Simulation summary

CoCu6Al7 in P2/m
functional: LDA
remark: doubtful: it includes the strain energy of another functional's geometry
formation energy from the elements: -0.3 eV/atom

MnPt5Ga4 in P4/mmm
functional: HSE06
formation energy from the elements: -0.7 eV/atom

Mg2Zn3SSe4 in R3m
functional: PBEsol
formation energy from the elements: -0.9 eV/atom

ZrCuAl in Imma
functional: AM05
formation energy from the elements: -0.4 eV/atom

copper zinc tin sulphide in Aem2
functional: PBEsol
formation energy from the elements: -0.4 eV/atom
measured: Cu2ZnSnS4 (I-4): formation enthalpy -468 kJ/mol (at 298 K, by reaction calorimetry from simple sulphides)

Fe2MnNiGe8 in Immm
functional: SevenNet-l3i5 (machine-learned potential)
formation energy from the elements: 0.0 eV/atom

Mn3SiTe4 in I-42m
functional: r²SCAN
remark: not the ground state; doubtful: it includes the strain energy of another functional's geometry
formation energy from the elements: -0.2 eV/atom

C12H8Br2AgN4 in P-1
functional: r²SCAN
remark: doubtful: it includes the strain energy of another functional's geometry
formation energy from the elements: 0.0 eV/atom

GeTiS2Te2 in P-3m1
functional: LDA
remark: doubtful: it includes the strain energy of another functional's geometry
formation energy from the elements: -0.5 eV/atom

WInOCl4 in C2/m
functional: r²SCAN+rVV10
formation energy from the elements: -1.3 eV/atom

Y2TaMoCSi2 in Cm
functional: HSE06
formation energy from the elements: -0.7 eV/atom

YPt2Sb in P63/mmc
functional: PBEsol
formation energy from the elements: -1.0 eV/atom